DFT results

Task: estimate the GGA-PBE result for NiAs-type IrSn (under uniaxial strain of +3% in the [1$\bar{1}$00] direction).
Answer: atomic volume 20.1 A^3/atom
Experimentally, unstrained IrSn (P63/mmc) has a volume of 19.05 Å³/atom (diffraction).

Task: estimate the GGA-PBEsol result for In2CO in P-6m2.
Answer: atomic volume 15.3 A^3/atom

Q: What does r²SCAN give for SiTi in Cmmm?
A: The atomic volume is 14.4 A^3/atom.

Q: What does PET-OMat-S (machine-learned potential) give for CoMoRuTa in Pmmm?
A: The atomic volume is 14.5 A^3/atom.